Ga4N3P (P3m1, #156) was studied in PET-OMat-S (machine-learned potential), where its formation energy equals -0.3 eV/atom.
AuTeI (P21/c) was studied in PBE+D4 (remark: doubtful: it includes the strain energy of another functional's geometry), where its formation energy equals -0.2 eV/atom.
ZrNb3N4 (R-3m, #166) was studied in DFT (PBEsol) (remark: doubtful: it includes the strain energy of another functional's geometry), where its formation energy equals -1.6 eV/atom.
Within DFT (r2SCAN), Ga5AlP4As2 (Cm, #8) (remark: doubtful: it includes the strain energy of another functional's geometry) is found to have a formation energy of -0.5 eV/atom.
Within DFT (PBE), PtPdSe2S2 (P21) (remark: doubtful: it includes the strain energy of another functional's geometry) is found to have a formation energy of -0.3 eV/atom.
Within DFT (r2SCAN), GaInAsSb (R3m, #160) (remark: doubtful: it includes the strain energy of another functional's geometry) is found to have a formation energy of -0.3 eV/atom.
MgCd2Zn3O6 (P3m1) was studied in DFT (LDA), where its formation energy equals -1.7 eV/atom.
Ce3Al (Pm-3m, #221) was studied in PET-OMat-S (machine-learned potential), where its formation energy equals -0.2 eV/atom. Experimentally, Ce3Al (P63/mmc) has a formation enthalpy of -108 kJ/mol (powder, 300 K, direct isoperibol calorimetry).
Nb3Rh (Pm-3n, #223) was studied in vdW-DF-cx (remark: doubtful: it includes the strain energy of another functional's geometry), where its formation energy equals -0.3 eV/atom.
Mg5CuO6 (Cm, #8) was studied in DFT (LDA) (remark: doubtful: it includes the strain energy of another functional's geometry), where its formation energy equals -2.6 eV/atom.
Within PBE+D3, Cs2BaSnBr5Cl (Amm2, #38) is found to have a formation energy of -2.1 eV/atom.
Hf5CB4 (R-3m, #166) was studied in DFT (PBEsol), where its formation energy equals -0.5 eV/atom.
NiAl2 (Fm-3m, #225) was studied in PET-OMat-S (machine-learned potential), where its formation energy equals -0.4 eV/atom.
A sheet of TiSSe was studied in PET-OMat-S (machine-learned potential), where its formation energy equals -1.2 eV/atom.
Sn2SiGeTe8 (Pmmm) was studied in DFT (PBEsol), where its formation energy equals 0.2 eV/atom.
Within DFT (r2SCAN), Na2InCrO4 (C2/m, #12) (remark: doubtful: it includes the strain energy of another functional's geometry) is found to have a formation energy of -2.1 eV/atom.
yttrium oxyiodide (P4/nmm, #129) was studied in PBE+D3(BJ), where its formation energy equals -3.0 eV/atom.
Nb3VO8 (Cmmm, #65) was studied in DFT (PBEsol) (remark: not the ground state; doubtful), where its formation energy equals -2.6 eV/atom.
Within DFT (PBEsol), Ba2CrReO6 (Fm-3m, #225) (remark: doubtful) is found to have a formation energy of -2.4 eV/atom.
Within DFT (PBEsol), NbNi2In (P4/mmm) is found to have a formation energy of -0.2 eV/atom.
K2ZnO2 (Immm, #71) was studied in SCAN, where its formation energy equals -1.3 eV/atom.
SbGa2Al3N6 (Cm, #8) was studied in MACE-MPA-0 (machine-learned potential) (remark: doubtful: the cells may differ in a second way, such as a distortion that only some of them made, so their differences needn't come from the stated change), where its formation energy equals -0.7 eV/atom.
SiGe (P6_3/mmc, #194) was studied in DFT (LDA), where its formation energy equals 0.3 eV/atom.
Within SCAN, MgHfH3 (Cmcm, #63) (remark: doubtful: it includes the strain energy of another functional's geometry) is found to have a formation energy of -0.2 eV/atom.
Pd2Fe3 (I4/mmm, #139) was studied in SevenNet-0 (machine-learned potential), where its formation energy equals -0.1 eV/atom.
Within DFT (PBE), Y2PdInSn4 (P4/mmm, #123) is found to have a formation energy of -0.5 eV/atom.
PTO (Amm2, #38) was studied in SevenNet-l3i5+D3(BJ) (machine-learned potential), where its formation energy equals -2.4 eV/atom. Experiment gives PbTiO3 (distorted CaTiO3 type, P4mm) a formation enthalpy of -286.5 kcal/mol (298 K).
Na5Cl4Br (I4/mmm, #139) was studied in PBE+D3(BJ) (remark: doubtful: it includes the strain energy of another functional's geometry), where its formation energy equals -1.9 eV/atom.
Within DFT (LDA), Zn2SnTe3 (P3m1, #156) is found to have a formation energy of -0.2 eV/atom.
InSb3S6 (R3m, #160) was studied in DFT (LDA), where its formation energy equals -0.4 eV/atom.
YNbO4 (P-4m2) was studied in DFT (PBE) (remark: doubtful: it includes the strain energy of another functional's geometry), where its formation energy equals -3.0 eV/atom.
A sheet of SnTe was studied in DFT (LDA), where its formation energy equals -0.1 eV/atom.